Crystal, Space group, System, Theory, Atomic volume [A^3/atom], experimental value
Nb₉AsO₂₅, P4/n, -1.5% uniaxial strain along [110], r2SCAN meta-GGA, 13.4, -
fergusonite lutetium orthotantalate, C2/c, -0.5% biaxial strain in the (001) plane, DFT (PBEsol), 11.7, unstrained LuTaO4 (P2/c): volume = 11.92 Å³/atom (diffraction)
NbSnS₃Se, Pm, -, rev-vdW-DF2, 22.9, -
hexagonal mercury monoxide, -, -0.75% biaxial strain in the (10-10) plane, HSE06+D3, 17.1, unstrained HgO (Imm2): volume = 16.13 Å³/atom (diffraction)